| formula | space group | case | experiment | method | calculated band gap [eV] |
|---|---|---|---|---|---|
| Y5Sn3 | I4/mcm | (101) surface, 13.5 Å film | - | HSE06 | 0.00 |
| SrAlSiH | P3m1 | (11-20) surface, film thickness 12.6 Å | bulk SrAlSiH (P3m1): band gap 0.63 eV (powder, optical absorption) | HSEsol | 1.12 |
| Rh2Pd | P-3m1 | (0001) surface, film thickness 13.2 Å | - | TASK | 0.00 |
| NbRh4Al5 | P4/mmm | (110) surface, 8.3 Å film | - | HSE06 | 0.00 |
| Ba3Au4Cu2 | C2/m | (001) surface, 8.7 Å film | - | r²SCAN+SOC | 0.00 |
| Rh2Ga2Ge | P-3m1 | (10-10) surface, 7.2 Å film | - | AM05 | 0.00 |
| IrCo5Al6 | Cmmm | - | - | HSE06 | 0.00 |
| ordered Sn0.5Ge0.5Si2N4 | Pm | - | - | GFN1-xTB (tight binding) | 1.67 |
| Pd2Ni2Zn3 | R-3m | (10-11) surface, film thickness 10.5 Å | - | HSEsol | 0.00 |
| HfInSe2 | R3m | (11-20) surface, film thickness 7.2 Å | - | HSE06 | 0.00 |
| ordered Zn2.5Cd0.5BPO7 | P1 | - | - | HSE06 | 4.96 |
| Sc4NiCu3 | P4/mmm | - | - | HSE06 | 0.00 |
| Y4ScAg5 | P4/mmm | (110) surface, film thickness 5.0 Å | - | HSE03 | 0.00 |
| Ti2Co2Cu | P4/mbm | - | - | vdW-DF2 | 0.00 |
| β-molybdenum ditelluride | - | isolated sheet, number of layers: 1 | MoTe2 (1T', P21/m): optical gap 0.06 eV (monolayer, mechanically exfoliated, approximate, FTIR absorption) | PBEsol+DMFT | 0.00 |
| InPd4Sb3 | Imm2 | - | - | PBEsol | 0.00 |
| Ti2CoIn | C2/m | (100) surface, film thickness 6.2 Å | - | HSE06 | 0.00 |
| BaLaPd2Sb2 | P-3m1 | (11-20) surface, 6.8 Å film | - | HSE06 | 0.00 |
| CaAg2Se2 | P-3m1 | (11-20) surface, 6.4 Å film | - | PBEsol | 0.98 |
| Ta3TiV6W2 | R3m | - | - | HSE12s | 0.00 |
| Li2GeF6 | P42/mnm | (101) surface, 8.1 Å film | - | HSE06 | 8.89 |
| IrPt2AgO6 | R3 | - | - | HISS+SOC | 1.43 |
| BaSrTl4O4 | P2/m | - | - | HSE06+D3(BJ) | 2.06 |
| ordered PtS1.5Se0.5 | Cm | isolated sheet, number of layers: 1 | - | HSE06+D3 | 2.44 |
| CaMg4Ag2 | P42/mnm | (001) surface, 6.8 Å film | - | HSE06 | 0.00 |
| SrLa2 | I4/mmm | (110) surface, film thickness 10.6 Å | - | HSE06 | 0.00 |
| IrSbAs | P21/c | - | IrSbAs (phase not stated): band gap 0.4 eV (ceramic, approximate thermal gap, sintered sample, data up to 800 K, resistivity versus temperature) | HSE06 | 1.29 |
| SbAsTe3 | Pnma | isolated sheet, number of layers: 1 | - | sX-LDA | 0.88 |
| CaSc4Zn5 | P4/mmm | (101) surface, film thickness 6.6 Å | - | HSE06 | 0.00 |
| AuInTe2 | Pccm | isolated sheet, 4L | - | rVV10 | 0.46 |
| thorium nitride fluoride | R-3m | (10-10) surface, film thickness 4.6 Å | bulk ThNF (R-3m): band gap 3.0 eV (approximate experimental value) | HSE06 | 1.81 |
| MgCd2S3 | Cmc21 | (100) surface, film thickness 12.2 Å | - | HSE06 | 3.22 |